| Formula | Space group | System | Functional | Remark | Result | experiment |
|---|---|---|---|---|---|---|
| In2GaSeS3 | P3m1 | +4.5% uniaxial strain along [11-20] | LDA | - | density of states within about 0.2 eV of the Fermi level 0.415 states/eV per atom | - |
| Ba2ZnAsBi | Ima2 | +2.4% uniaxial strain along [100] | HSE06@PBE | - | theoretical smallest direct gap 0.839 eV | - |
| PbSnO2 | - | sheet, +1.5% uniaxial strain along a shortest lattice vector, other dimensions held | LDA | doubtful | electron affinity 3.16 eV | - |
| SnBi4Te7 | P-3m1 | - | HSE06@PBE | doubtful: the step to a band edge, which was taken from another method's bands, may not hold here | theoretical smallest direct gap 0.553 eV | - |
| Ba2TiNbO6 | P4/mmm | - | MACE-MPA-0 (machine-learned potential) | without LO-TO splitting | top optical phonon 463 cm-1 | - |
| SrAu2ZrSe4 | Imm2 | - | GGA-PBE | - | lattice constant a 5.214 Å; lattice constant b 5.620 Å; lattice constant c 15.32 Å; density 6.574 g/cm³; mean distance to the nearest neighbour 2.653 Å | - |
| anatase HfO2 | I41/amd | -1% biaxial strain in the (001) plane | PET-OMAD-S (machine-learned potential) | - | energy relative to the unstrained cell 2.343 meV/atom; mean in-plane stress, positive in tension -2.713 GPa | - |
| Sr2CaTi2O7 | I4mm | +2.25% biaxial strain in the (100) plane | PET-MAD-S 1.6 (machine-learned potential) | - | volume 13.0 Å³/atom | - |
| Ti2S3Se | P3m1 | - | PBE+D3(BJ) | - | lowest optical phonon at the zone centre (negative if imaginary) 43.32 cm⁻¹ | - |
| WVS3Se | P3m1 | +3% uniaxial strain along [11-20] | LDA | - | net moment 0.09 μB/atom | - |
| Al4Se3S | P3m1 | +1.6% biaxial strain in the (0001) plane, other dimensions held | PET-MAD-S 1.6+D3(BJ) (machine-learned potential) | - | energy relative to the unstrained cell 4.941 meV/atom; mean in-plane stress, positive in tension 1.986 GPa | - |
| Y2ScAlO6 | P-6m2 | at 1.5 GPa | GW (G0W0 from PBE) | - | theoretical band gap 5.48 eV | - |
| Mg2BVO6 | R3 | -3% uniaxial strain along [11-20] | GGA-PBEsol | - | mean electron mass 3.03 m_e | - |
| cubic LN | - | - | HSE06@PBE | - | theoretical smallest direct gap 4.382 eV | LiNbO3 (R3c): smallest direct gap = 4.12 eV (optical absorption) |
| HfWN2 | P-6 | - | GGA-PBEsol | - | density of states within about 0.4 eV of the Fermi level 0.159 states/eV per atom; shear modulus (Hill average) 178.9 GPa; Young's modulus (Hill average) 448.9 GPa; elastic constant C11 516.6 GPa; elastic constant C12 210.9 GPa; elastic constant C13 159.0 GPa | - |
| beta-strontium disilicide | I4_1/amd | - | RPBE | - | density of states within about 0.2 eV of the Fermi level 0.326 states/eV per atom | - |
| CdInAlO4 | R3m | +1.6% biaxial strain in the (11-20) plane, other dimensions held | GGA-PBEsol | - | theoretical smallest direct gap 0.951 eV | - |
| Pb2Si3 | Cm | - | PET-MAD-S 1.6 (machine-learned potential) | - | volume 27.8 Å³/atom | - |
| Al4C2Ge | R3m | - | rev-vdW-DF2 | - | density of states within about 0.2 eV of the Fermi level 0.270 states/eV per atom | - |
| MoReTe4 | C2/m | -2.4% uniaxial strain along [010] | optB88-vdW | - | density of states within about 0.4 eV of the Fermi level 0.369 states/eV per atom | - |
| LuGaAl2O6 | R3 | - | SevenNet-0 (machine-learned potential) | without LO-TO splitting | top optical phonon 677 cm-1 | - |
| MgCdSTe | P3m1 | - | r²SCAN | - | lowest optical phonon at the zone centre (negative if imaginary) 41.92 cm⁻¹ | - |
| MnPS3 | C2/m | +1% biaxial strain in the (001) plane, other dimensions held | rev-vdW-DF2 | - | largest spin moment on one atom 4.176 μB; energy relative to the unstrained cell 1.451 meV/atom; mean in-plane stress, positive in tension 1.299 GPa | unstrained MnPS3 (monoclinic layered, antiferromagnetic, C2/m): ordered moment = 4.43 μB (for Mn, neutron powder diffraction) |
| In5Sn | C2/m | -1.5% biaxial strain in the (010) plane | PET-OMat-S (machine-learned potential) | doubtful: it relaxed to a cell whose proportions differ from the given one's by over 8% | energy relative to the unstrained cell 2.240 meV/atom; mean in-plane stress, positive in tension -0.839 GPa | - |
| wurtzite indium(III) phosphide | P6_3mc | +2% uniaxial strain along [0001] | r²SCAN+D4 | doubtful | mean electronic relative permittivity 9.428 | unstrained InP (F-43m): electronic permittivity = 9.61 |
| NbSe2 | - | sheet, -2.4% biaxial strain in its plane | SevenNet-0 (machine-learned potential) | - | energy relative to the unstrained cell 12.46 meV/atom; mean in-plane stress, positive in tension -2.400 N/m | - |
| TaW2Mo2C5 | P3m1 | +4.5% shear strain between [1-100] and [0001] | GGA-PBEsol | - | theoretical band gap 0.00 eV | - |
| Pb2InSbO6 | P4/mmm | - | LDA | doubtful | theoretical band gap 0.63 eV | - |
| Ge2SiN4 | R3m | - | WC | doubtful: it includes the strain energy of another functional's geometry | energy of formation -0.40 eV/atom | - |
| Ca4CCl4 | I4/mmm | - | GGA-PBEsol | - | mean electron mass 0.37 m_e | - |
| V3GaO6 | R3 | - | GGA-PBE | - | net moment 0.20 μB/atom | - |
| CdCl2-type CoCl2 | R-3m | -0.8% uniaxial strain along [11-20] | PBE+rVV10L | - | theoretical band gap 0.36 eV | unstrained CoCl2 (R-3m): optical gap = 3.35 eV (single crystal, charge-transfer absorption edge) |